Simulation summary

Calculations on tetragonal SrRh2Sn2 [P4/nmm] with DFT (r2SCAN) yield a density of states within about 0.4 eV of the Fermi level of 0.548 states/eV per atom.

With HISS, we obtain for monoclinic V8AlGe2 [C2/m] a density of states within about 0.4 eV of the Fermi level of 0.416 states/eV per atom.

Calculations on the tetragonal TiNi2Si3(101) surface [I4/mmm] (11.0 Å thick) with AM05 yield a density of states within about 0.2 eV of the Fermi level of 0.461 states/eV per atom.

Calculations on the monoclinic BaAgI3(001) surface [C2/m] (15.2 Å thick) with hybrid DFT (HSE06) yield a surface energy of 0.14 J/m².

With hybrid DFT (HSE06), we obtain for the Mg_{Au}^0 defect (next to 6 Au, 1 Ga and 7 Mg) in monoclinic Mg5Au6Ga [C2/m] (supercell size: 24 atoms) (remark: doubtful) a density of states within about 0.4 eV of the Fermi level of 0.261 states/eV per atom.

With DFT-PBEsol, we obtain for the orthorhombic MgZrRh(001) surface [Pnma] (16.3 Å thick) a surface energy of 2.00 J/m².

With HISS, we obtain for the Va_{Al}^0 defect (next to 1 Al) in monoclinic Ca5Al4 [C2/m] (supercell size: 36 atoms) a density of states within about 0.4 eV of the Fermi level of 0.498 states/eV per atom.

Calculations on the Va_{Se}^0 defect (site 1 of 3) in trigonal Hf2Ta2S5Se3 [P3m1] (supercell size: 36 atoms) with r²SCAN+D3(BJ) (remark: doubtful: the cell's symmetry or starting geometry may have kept it from a lower structure) yield a mean outward shift of the defect site's first shell of neighbours of 0.242 Å and a largest shift of a host atom of 0.266 Å.

With MACE-MPA-0 (machine-learned potential), we obtain for tetragonal V7Pt [I4/mmm] a volume of 13.6 Å³ per atom.

Calculations on the Te_{Sn} defect in antiperovskite Ba3SnO [Pm-3m] (sublattice concentration 1/7) with MS0 (remark: doubtful: it includes the strain energy of another functional's geometry) yield a substitution energy of -1.03 eV.

Calculations on the Al_{Ti}^0 defect in tetragonal ScTiAl6 [P4/mmm] (64 atoms per supercell, pure elements as reference) with DFT-PBEsol yield a defect formation energy of 1.87 eV.

With r²SCAN+rVV10, we obtain for the (010) surface of Tl4InI5 [Immm] (3.4 Å film) an ionization potential of 5.19 eV.

Calculations on the Cu_{Hg} defect in monoclinic Hg2ZnS3 [C2] (sublattice concentration 1/8) with AM05 yield a calculated widest gap near the Fermi level of 1.169 eV and a calculated gap between filled and empty levels of 0.000 eV.

Calculations on the Ni_{Y}^0 defect in MgCu4Sn-type MgYNi4 (supercell size: 24 atoms) with DFT-PBEsol yield a density of states within about 0.4 eV of the Fermi level of 1.014 states/eV per atom.

Calculations on the monoclinic InPS2Se2(100) surface [C2] (14.7 Å thick) with DFT (LDA) yield an electron affinity of 4.45 eV.

Calculations on the orthorhombic Pb2SnS3(100) surface [Immm] (4.1 Å thick) with PET-OMAD-S (machine-learned potential) yield a surface energy of 0.24 J/m².

With HSE06+D3(BJ), we obtain for a sheet of Nb3VTe8 [R-3m] (3 layers) (remark: not the ground state) a density of states within about 0.2 eV of the Fermi level of 0.221 states/eV per atom, a spin polarisation near the Fermi level of -4.33 % and a largest spin moment on one atom of 2.413 μB.

Calculations on tetragonal Al2Se2Te [I4_1md] with DFT-PBEsol yield an elastic constant C44 of 18.35 GPa, a Poisson's ratio (Hill average) of 0.216, a longitudinal speed of sound in a polycrystal of 3.382 km/s, a transverse speed of sound in a polycrystal of 2.035 km/s and an elastic Debye temperature of 220.8 K.

With DFT-PBEsol, we obtain for tetragonal TiNbSb [I4mm] an elastic Debye temperature of 406.4 K.

With MACE-MPA-0 (machine-learned potential), we obtain for tetragonal Ga2SbS4 [I4/m] a shear modulus (Hill average) of 14.70 GPa, a Young's modulus (Hill average) of 33.14 GPa, an elastic constant C11 of 39.39 GPa, an elastic constant C12 of -9.02 GPa, an elastic constant C13 of 2.75 GPa and an elastic constant C33 of 74.51 GPa.

With DFT (r2SCAN), we obtain for the Nb_{Mo} defect in tetragonal Ti2Mo2Rh [I4/mmm] (sublattice concentration 1/10) a substitution energy of 0.17 eV.

Calculations on the F_{O} defect (site 4 of 7) in triclinic Na2ZrGe2O7 [P-1] (sublattice concentration 1/14) with HSE12 yield a calculated widest gap near the Fermi level of 2.446 eV, a calculated gap between filled and empty levels of 2.424 eV and a net spin moment of the cell of 1 μB.

Calculations on the Al_{Si} defect in monoclinic CdSnSiO5 [C2/c] (sublattice concentration 1/4) with AM05 yield a net spin moment of the cell of 0.996 μB and a largest spin moment on one atom of 0.170 μB.

Calculations on Rb2NaP [P63/mmc] with sX-LDA yield a calculated band gap of 0.41 eV.

Calculations on a (110) film of YNiCu (about 9 Å thick (on the ordered crystal's own axes), with Zn for the outermost Cu) with DFT (r2SCAN) yield a density of states within about 0.2 eV of the Fermi level of 0.657 states/eV per atom.

With DFT-PBEsol, we obtain for tetragonal Ba2HfZrS6 [P4mm] a lattice constant a of 7.023 Å, a lattice constant c of 4.966 Å, a density of 4.995 g/cm³, a mean distance to the nearest neighbour of 2.678 Å and a mean distance from Zr to its 6 nearest neighbours of 2.488 Å.

With hybrid DFT (HSE06), we obtain for monoclinic Ru6CuIr2Co6 [Cm] (remark: not the ground state; doubtful: it includes the strain energy of another functional's geometry) an energy of mixing from Ru2IrCo2 and Ru2CuCo2 in the R3m structure of -1.556 meV/atom.

With DFT-PBEsol, we obtain for LiCaSb [Pnma] a lattice constant a of 7.562 Å, a lattice constant b of 4.604 Å, a lattice constant c of 8.215 Å, a density of 3.919 g/cm³, a mean distance to the nearest neighbour of 2.900 Å and a shortest distance between two atoms of 2.763 Å. In the lab, LiCaSb (Pnma) shows a = 7.643, b = 4.632, c = 8.292 Å (on the paper's own axes).

Calculations on a neutral N interstitial in BaCa [R-3m] (32-atom cell) with DFT-PBEsol yield a density of states within about 0.4 eV of the Fermi level of 1.411 states/eV per atom.

With PBEsol+U, we obtain for the trirutile Ta2VO6(100) surface (9.5 Å thick) (remark: not the ground state; doubtful: it includes the strain energy of another functional's geometry) a surface energy of 1.31 J/m².

Calculations on the Mg_{Au} defect in trigonal AcAuAsH [P3m1] (sublattice concentration 1/8) with DFT (r2SCAN) yield a substitution energy of -0.17 eV.

Calculations on the tetragonal ZrTiPd(101) surface [P4/mmm] (12.2 Å thick) with rev-vdW-DF2 yield a work function of 3.37 eV.